L10 FePt [P4/mmm] was studied in r²SCAN+rVV10, where its lattice constant a equals 2.722 Å and its c lattice constant equals 3.712 Å. In the lab, it shows a = 2.722, c = 3.7 Å (diffraction). A15 V3Ir was studied in SCAN, where its lattice constant a equals 4.734 Å. When V3Ir (Pm-3n) is measured, a = 4.785 Å (Cr3Si type). C15 SmRh2 was studied in BEEF-vdW, where its lattice constant a equals 7.651 Å. Experimentally, it has a = 7.537 Å (powder X-ray diffraction at room temperature). cubic Mn3Al2Si3O12 [Ia-3d] was studied in BEEF-vdW, where its lattice constant a equals 11.754 Å. In the lab, Mn3Al2Si3O12 (Ia-3d) shows a = 11.62 Å (291.9 K, X-ray powder diffraction at 18.7 °C). α-silver gallium oxide [R-3m] was studied in r2SCAN, where its lattice constant a equals 2.989 Å and its c lattice constant equals 18.633 Å. Experiment gives it a = 2.989, c = 18.534 Å (3-layer polytype, powder). Within AM05, distorted-rutile niobium dioxide [I41/a] is found to have a lattice constant a of 13.651 Å and a c lattice constant of 5.987 Å. In experiments on it, a = 13.68, c = 5.97 Å (tetragonal). Within PBE0, MgAl2O4 spinel [Fd-3m] is found to have a lattice constant a of 8.077 Å. As measured, MgAl2O4 (Fd-3m) has a = 8.059 Å (spinel, single crystal). Nd3Ga3Ge2O10S3 [P-62c] was studied in LAK, where its lattice constant a equals 10.157 Å and its c lattice constant equals 7.429 Å. As measured, Nd3Ga3Ge2O10S3 (P-62c) has a = 10.016, c = 7.337 Å (hexagonal, single crystal). (NH4)6Sb4(SO4)3F12 [P3] was studied in BLYP (remark: it relaxed far from the starting structure), where its lattice constant a equals 18.028 Å and its c lattice constant equals 7.760 Å. Measurements on it find a = 17.104, c = 7.543 Å (trigonal, single crystal, 298 K, X-ray diffraction). Within PBE, orthorhombic LaAu [Pnma] is found to have a lattice constant a of 7.642 Å, a b-axis length of 4.899 Å and a c lattice constant of 5.973 Å. When LaAu (Pnma) is measured, a = 7.605 Å (single crystal, 295 K, single-crystal X-ray diffraction, on the paper's own axes). dolomite calcium magnesium carbonate was studied in r²SCAN0, where its lattice constant a equals 4.782 Å and its c lattice constant equals 15.901 Å. Experiment gives CaMg(CO3)2 (R-3) a = 4.808, c = 16.022 Å (diffraction). rock-salt LaSb [Fm-3m] was studied in BEEF-vdW, where its lattice constant a equals 6.587 Å. As measured, it has a = 6.48 Å (NaCl type (B1)). Within LDA, triclinic LiAl(PO4)(OH) [P-1] is found to have a lattice constant a of 4.962 Å, a b-axis length of 5.150 Å, a c lattice constant of 6.944 Å, an interaxial angle alpha of 106.35 degrees, a unit-cell angle β of 109.16 degrees and a γ of 98.21 degrees. Experimentally, it has a = 5.18, b = 7.15, c = 5.04 Å (triclinic montebrasite, structure determination from earlier work, on the paper's own axes). tetragonal Ba2Cu3O4Cl2 [I4/mmm] was studied in LDA, where its lattice constant a equals 5.409 Å and its c lattice constant equals 13.609 Å. In the lab, it shows a = 5.514, c = 13.824 Å (polycrystal, 298 K, XRD Rietveld refinement). orthorhombic Na2ZnSn2S6 [Fdd2] was studied in r²SCAN+D4, where its lattice constant a equals 13.004 Å, its b-axis length equals 23.618 Å and its c lattice constant equals 7.281 Å. Measurements on Na2ZnSn2S6 (Fdd2) find a = 12.951, b = 23.58, c = 7.285 Å (293 K, diffraction, on the paper's own axes). monoclinic CuNb3O8 [P21/c] was studied in LAK, where its lattice constant a equals 7.639 Å, its b-axis length equals 5.079 Å, its c lattice constant equals 15.521 Å and its unit-cell angle β equals 106.95 degrees. In the lab, it shows a = 7.536 Å (powder X-ray diffraction, on the paper's own axes). Within r2SCAN, Ca3WO6 [P21/c] is found to have a lattice constant a of 5.524 Å, a b-axis length of 5.811 Å, a c lattice constant of 9.689 Å and a unit-cell angle β of 124.46 degrees. When it is measured, a = 5.546, b = 5.809 Å (powder X-ray diffraction, on the paper's own axes). tetragonal magnesium fluoride was studied in B3LYP, where its lattice constant a equals 4.659 Å and its c lattice constant equals 3.063 Å. Experimentally, it has a = 4.64, c = 3.06 Å (rutile). Within MS2, cubic Ni (nickel) [Fm-3m] is found to have a lattice constant a of 3.471 Å. Experimentally, it has a = 3.52 Å (cubic, 300 K). Within r²SCAN+D3, L10 platinum manganese is found to have a lattice constant a of 2.819 Å and a c lattice constant of 3.644 Å. As measured, it has a = 2.83, c = 3.66 Å (diffraction). B3 aluminum antimonide was studied in r²SCAN+D4, where its lattice constant a equals 6.157 Å. In the lab, it shows a = 6.136 Å (sphalerite, 298 K). Within AM05, hexagonal close-packed technetium is found to have a lattice constant a of 2.718 Å and a c lattice constant of 4.354 Å. Experimentally, it has a = 2.75, c = 4.4 Å (hcp, 298 K). Within HSEsol, orthorhombic KV4O10 [Cmcm] is found to have a lattice constant a of 3.610 Å, a b-axis length of 11.411 Å and a c lattice constant of 18.782 Å. As measured, it has a = 3.678, b = 11.612, c = 18.633 Å (diffraction, on the paper's own axes). Tl3TaS4 [I-43m] was studied in PBE0, where its lattice constant a equals 7.797 Å. Measurements on it find a = 7.67 Å (diffraction).